Calculated properties

calcium gallium oxide (Ca2Ga2O5) (Ima2, No. 46) / r2SCAN (on a learned potential's structures, which DFT didn't relax again where its forces were small, with any size correction from that potential's own relaxations) / diffusion barrier of interstitial copper along the most favourable path 0.392 eV
Zr2CdN (P63/mmc), (10-10) surface / r2SCAN / surface energy γ 1.63 J m⁻²
yttrium scandium aluminum nitride (Y8Sc18AlN27) (P3m1, No. 156), (10-11) face / r2SCAN / surface energy γ 1.65 J m⁻²
Co3Ge2 (R-3m), (01-12) surface / r2SCAN / work function φ 4.63 eV
hafnium tantalum germanide (Hf3Ta2Ge3) (P63/mcm, No. 193), (10-10) face / PBEsol / surface energy γ 2.26 J m⁻²
C4H6O3 (P21/c, No. 14) / a fit to the RPA's screening (on r2SCAN's bands) / reciprocal screening length 1.40 Å⁻¹
ZrSiO4 (I41/amd), interstitial O / r2SCAN, against HSE06's band edges / donor level below the CBM 5.48 eV / acceptor transition level relative to the valence band maximum 3.08 eV / ionization energy of the deepest defect level, measured from the nearer band edge 3.08 eV
MnRh4 (I4/m) / r2SCAN / rms Fermi velocity 2.58 10⁵ m/s / a-axis plasma frequency 3.66 eV / Drude plasma frequency for E ∥ b 3.66 eV / plasma frequency along the c axis 4.13 eV
Sr-Ga compound SrGa4 (I4/mmm, No. 139), (112) face / r2SCAN (remark: on (112), next to Ga and Sr) / r2SCAN energy of NH3 fragments coadsorbed on neighboring sites -0.35 eV
SrSiO3 (P-1) / HSEsol / average volume per atom 13.9 A^3/atom [experiment: SrSiO3 (C2/c): volume = 14.87 Å³/atom (293 K, diffraction)]
scandium hafnium nitride (ScHf5N5) (C2/m, No. 12), (101) face / LDA / work function φ 2.95 eV
Ga3In2P3S3 (Pmm2, No. 25) / r2SCAN / average volume per atom 23.2 A^3/atom
tetragonal molybdenum disilicide / r2SCAN+rVV10 / volumetric mass density 6.33 g/cm3 / energy relative to competing phases -158 meV atom⁻¹ / cohesive energy of the solid 5.71 eV per atom / DOS at E_F 0.07 per eV per atom [experiment: density = 6.25 g/cm³ (tetragonal)]
(11-22)-oriented C40 tantalum disilicide surface (P6222, No. 180) / r2SCAN / work function φ 4.56 eV [experiment: TaSi2 (P6222): work function = 4.71 eV (298 K)]
silver indium gallium oxide (Ag2InGaO4) (P-3m1, No. 164) / r2SCAN+rVV10 / compression modulus 144 GPa
CsTl2BS3 (P21/m) / r2SCAN+rVV10 / minimum anti-site pair energy 0.24 eV
Mn-Ga-Al compound Mn3Ga2Al2 (C2/m, No. 12) / r2SCAN / maximum local magnetic moment 3.25 μ_B / saturation magnetization 0.00 T / absolute spin polarisation at the Fermi level 0.00 % / energy by which FM order is favored over the best competing order -84 meV per magnetic atom
gadolinium nickel silicide (Gd3Ni6Si2) (Im-3m, No. 229) / r2SCAN / average volume per atom 15.3 A^3/atom
SrSc7Hf16N16 (Fmmm) / r2SCAN / compression modulus 165 GPa
ZnCdSi2P4 (I-4, No. 82), chromium substituting for silicon / the study of a defect (r2SCAN, along one configuration coordinate) / defect emission linewidth (FWHM) at T = 300 K 0.27 eV / HR factor of the defect 7.6
La-Cu-Zn compound LaCu2Zn9 (I41/amd, No. 141), (110) face, slab: large / RPBE / hydrogen adsorption energy calculated with the RPBE functional -0.17 eV
bismuth copper sulfide (BiCuS) (Pnma, No. 62), (001) face / r2SCAN / work function φ 4.23 eV
La-Ni-Cd compound La2Ni2Cd (P4/mbm, No. 127) / r2SCAN+rVV10 / volumetric mass density 7.68 g/cm3 / energy relative to competing phases 10 meV atom⁻¹ / cohesive energy of the solid 4.24 eV per atom / DOS at E_F 0.65 per eV per atom
hafnium nitride (Hf8N5) (P-4m2, No. 115) / r2SCAN / compression modulus 213 GPa